Simulation summary

Formula & Space group & System & Theory & Remark & Result & measured \\
\hline
AuMnSb & I4̄m2, no. 119 & - & LAK & - & DOS within ~0.4 eV of E_F 0.127 states/eV per atom; maximum spin magnetic moment on a single atom 4.370 μB & AuMnSb (F-43m): ordered moment = 4.2 μB (for Mn) \\
pyrite cobalt disulfide & - & - & GGA-PBE & - & DOS within ~0.4 eV of E_F 0.523 states/eV per atom; spin polarization ratio near the Fermi energy 34.80 %; maximum spin magnetic moment on a single atom 0.777 μB & ordered moment = 0.9 μB (pyrite type, for Co, neutron diffraction and NMR) \\
TaWMo₂Se₈ & Pmm2, no. 25 & +1.12% [100]/[001] shear strain & GFN1-xTB (tight binding) & - & DOS within ~0.4 eV of E_F 0.304 states/eV per atom; ΔE vs. the undeformed cell 0.444 meV per atom; shear stress component 0.669 GPa & - \\
Ru2Cl3Br3 & Pm & - & LDA & doubtful & DOS within ~0.4 eV of E_F 0.587 states/eV per atom & - \\
Mo₄AlS₈ & F4̄3m, no. 216 & under an applied pressure of 1.5 GPa & GGA-PBEsol & - & DOS within ~0.4 eV of E_F 0.517 states/eV per atom & - \\
Sc₂Bi₂AsCl & P3m1, no. 156 & cell parameters taken from Lu₂Bi₂AsCl & r2SCAN+D3(BJ) & - & DOS within ~0.4 eV of E_F 0.690 states/eV per atom & - \\
NbSb2 & C2/m & - & PBE+SOC & - & DOS within ~0.4 eV of E_F 0.264 states/eV per atom & - \\
Mn₂PBr & Cm, no. 8 & - & GGA-PBE & - & DOS within ~0.4 eV of E_F 0.394 states/eV per atom; maximum spin magnetic moment on a single atom 3.644 μB & - \\
Pb3C2Ge & P3m1 & at 2 GPa & PBEsol+SOC & - & DOS within ~0.4 eV of E_F 0.249 states/eV per atom & - \\
ThCoGa4 & Cmcm & -4.5% uniaxial strain along [001] & r²SCAN & doubtful: the k-mesh, or the interpolation on it, may be too coarse & DOS within ~0.4 eV of E_F 0.386 states/eV per atom & - \\
Nb₃AlC₂ & P6₃/mmc, no. 194 & (0001) plane strained biaxially by -1% & r²SCAN & - & DOS within ~0.4 eV of E_F 0.238 states/eV per atom; ΔE vs. the undeformed cell 3.471 meV per atom; mean biaxial stress (tension positive) -4.210 GPa & - \\
TiAl₂N₃ & Pmmn, no. 59 & - & revPBE & - & DOS within ~0.4 eV of E_F 0.168 states/eV per atom & - \\